Mn2Si(P2O7)2 (C2/c): theory against experiment

Volume
- calculated, r2SCAN+U: 12.5 Å³/atom
- lab: 12.35 Å³/atom (diffraction)